NaCdAlF6 (Pnma): calculated and measured properties

Volume. Calculations give 12.48 Å³/atom with DFT-r2SCAN. Experiment gives 12.52 Å³/atom (diffraction).